formula  symmetry  system  functional  calculated smallest direct gap [eV]  experimental value
Ge₅Sn(110)  No. 36  12.3 Å film, hydrogen-capped  HISS  1.766  -
La₂N₃OTa  No. 71  -  DFT-PBEsol  0.197  -
Sb₂S₃ (antimony trisulfide)  No. 14  -  HSE06+D3  2.589  Sb2S3 (Pnma): smallest direct gap = 1.72 eV (single crystal, optical absorption)
CaWO₄ (calcium tungstate)  No. 13  (010) face, 17.3 Å film  DFT-HSE06  5.247  -
SrCa2Te3  Immm  (010) surface, 9.6 Å film  DFT-r2SCAN  2.248  -
AlN₆Sc₅  No. 65  -  DFT-HSE06  1.237  -
SrHN  I4mm  -  HISS  3.743  -
Hf₂O₆Ti(001)  No. 136  14.0 Å film  DFT-HSE06  4.006  -
NbO₄Rh  -  (001)-oriented film, about 13 Å thick (on the ordered crystal's own axes), with Se for the outermost O  DFT-HSE06  1.177  -
Ga₄In₂Se₃Te₃  No. 8  2D slab, 2 layers  rMS-RPBEl  1.474  -
I₅K₃Na₂(010)  No. 71  6.8 Å film  DFT-HSE06  4.867  -
AgSbS₂ (silver antimony sulfide)  No. 13  (100) face, 9.8 Å film  MS1  1.263  bulk AgSbS2 (miargyrite, monoclinic, Cc): band gap = 1.72 eV (powder, diffuse reflectance spectroscopy)